Calculated properties

Task: estimate the DFT-PBEsol result for In$_{2}$GaAlO$_{6}$ (R3).
Answer: calculated band gap 2.1 eV

Task: estimate the DFT (r2SCAN) result for NbOSe (Cmmm) (remark: doubtful: it includes the strain energy of another functional's geometry).
Answer: formation energy -1.7 eV/atom

Task: estimate the DFT-PBEsol result for Ni$_{2}$Cu$_{3}$Al$_{3}$ (P$\bar{6}$m2) (at the lattice parameters of Pt$_{2}$Cu$_{3}$Al$_{3}$).
Answer: density of states within about 0.2 eV of the Fermi level 0.527 states/eV per atom

Q: What does MACE-MPA-0 (machine-learned potential) give for TcO$_{2}$ (Fm$\bar{3}$m)?
A: The formation energy is -1.3 eV/atom.
Experimentally, TcO2 (P21/c) has a formation enthalpy of -457.9 kJ/mol, or -1.582 eV/atom (solution calorimetry).

Task: estimate the DFT (r2SCAN) result for AgTl$_{2}$CoF$_{6}$ (C2/m).
Answer: largest spin moment on one atom 2.960 μB

Task: estimate the DFT-PBE result for SnMoO$_{5}$ (Pm).
Answer: hole mass (harmonic mean over directions) 2.097 m_e

Task: estimate the DFT-PBEsol result for TaHf5CN5 (P3m1).
Answer: density of states within about 0.4 eV of the Fermi level 0.268 states/eV per atom

Task: estimate the DFT (LDA) result for Ca6SnGeO2 (P4/mmm) (+1.2% biaxial strain in the (001) plane).
Answer: volume 21 Å³/atom

Task: estimate the DFT (LDA) result for ordered Hf$_{0.5}$Ti$_{0.5}$O$_{2}$ (I$\bar{4}$m2) (remark: doubtful).
Answer: electron effective mass 0.72 m_e

Q: What does PET-OMat-S (machine-learned potential) give for Ba$_{3}$Al$_{2}$Sn$_{2}$ (Immm) (biaxial ε$_{∥}$ = +1.6%, (001) plane)?
A: The energy relative to the unstrained cell is 3.223 meV/atom and the mean in-plane stress, positive in tension is 0.913 GPa.

Task: estimate the DFT-PBE result for MnNi$_{3}$ (Pmmm).
Answer: magnetic moment 1.3 μB/atom
As measured, MnNi3 (Cu3Au type, Pm-3m) has a saturation moment per atom of 1.1 μB (0 K, ordered state).

Task: estimate the PET-OMat-S (machine-learned potential) result for La4PdGe8 (Pmm2) (at 5 GPa).
Answer: volume 22 Å³/atom

Q: What does DFT-PBE give for CdZn2O3 (Cmc21) (+2% biaxial strain in the (001) plane, other dimensions held)?
A: The mean distance to the nearest neighbour is 2.061 Å, the shortest distance from O to its first shell of neighbours is 2.007 Å and the longest distance from O to its first shell of neighbours is 2.274 Å.

Task: estimate the GW (G0W0 from PBE) result for BaTiO$_{3}$ (Pm) (biaxial ε$_{∥}$ = +1%, (001) plane).
Answer: calculated smallest direct gap 3.557 eV
Experimentally, unstrained BaTiO3 (tetragonal, P4mm) has a smallest direct gap of 3.13 eV (single crystal, 298 K, from k^2 extrapolation, optical absorption edge).

Q: What does SevenNet-0 (machine-learned potential) give for ordered Ta$_{0.5}$Nb$_{0.5}$Co$_{3}$ (P4/mmm) (uniaxial strain ∥ [001]: +4.5%)?
A: The energy relative to the unstrained cell is 9.029 meV/atom and the uniaxial stress, positive in tension is 5.538 GPa.

Q: What does DFT (r2SCAN) give for vacancy-ordered double perovskite Cs2TeCl6 (Fm-3m) (-2% biaxial strain in the (001) plane)?
A: The energy relative to the unstrained cell is 1.762 meV/atom and the mean in-plane stress, positive in tension is -0.459 GPa.